DFT results

crystal  symmetry  system  functional  remark  volume [Å³/atom]  expt.
Hf3TaAl2C2  P-6m2  -  PET-OMAD-S (machine-learned potential)  -  15.7  -
Sc2OS2  P4/nmm  -  rVV10  -  17.6  -
KBaHgSb  P$\bar{4}$3m, No. 215  -  PBEsol  -  34.6  -
PbCdSe$_{2}$  P4/mmm, No. 123  -  MS-B86bl  -  26.5  -
CdS  R3m, No. 160  at 1.5 GPa  PET-MAD-S 1.6 (machine-learned potential)  -  24.8  CdS (F-43m) at ambient pressure: volume = 24.81 Å³/atom (diffraction)
NbPt$_{5}$Zn$_{2}$  I4/mmm, No. 139  -3% isotropic strain within the (001) plane  r²SCAN  -  14.6  -
Rh$_{2}$Pd$_{2}$SbAs  P4mm, No. 99  -  PBEsol  -  16.2  -
Ti$_{2}$InC  R3m, No. 160  -  r²SCAN  -  15.0  -
Mo5Ge3  I4/mcm  -2.25% uniaxial strain along [110]  PET-OMat-S (machine-learned potential)  -  15.1  -
SrTiSb$_{2}$  R$\bar{3}$m, No. 166  -  PET-OMAD-S (machine-learned potential)  -  27.3  -
Lu3Zn4Si2  P-62m  -  OFR2  -  17.4  -
Hf$_{3}$ZrCN$_{2}$  R3m, No. 160  under uniaxial strain of +4.5% in the [11$\bar{2}$0] direction  PET-OMAD-S (machine-learned potential)  -  13.8  -
Ti$_{2}$WAl  P4/mmm, No. 123  -  optPBE-vdW  -  16.3  -
Mn$_{3}$FeCo$_{2}$Ni$_{6}$  Pmm2, No. 25  -  r²SCAN  doubtful: it relaxed to a cell whose proportions differ from the given one's by over 8%  11.5  -
FeIr$_{3}$  Pm$\bar{3}$m, No. 221  under uniaxial strain of +1.6% in the [001] direction  PET-OMat-S (machine-learned potential)  -  14.0  -
C$_{3}$H$_{3}$BrN$_{2}$O$_{3}$  P2$_{1}$/m, No. 11  -  rVV10  -  11.7  -
SrAg2Te2  C2/c  -  r²SCAN-L  -  31.3  -
MnAu6Ag2  C2/m  +2.4% biaxial strain in the (100) plane  PET-OMat-S (machine-learned potential)  -  17.9  -
Hf$_{5}$C$_{4}$N  R$\bar{3}$m, No. 166  -  PET-OMat-S (machine-learned potential)  -  12.4  -
Ti$_{2}$Mo$_{2}$CN  Imm2, No. 44  -1.5% isotropic strain within the (100) plane  optB88-vdW  -  12.6  -
SrZn2InGe  I4mm  -  r²SCAN  -  22.1  -
Al3Cu4  I4/mmm  +1% uniaxial strain along [001]  EAM (force field)  -  13.6  -
MnAuLi  I4mm  spins parallel  PBEsol  -  14.9  -
Rb$_{4}$CuAu$_{3}$O$_{8}$  Cm, No. 8  at 2 GPa  HSE06  -  19.9  -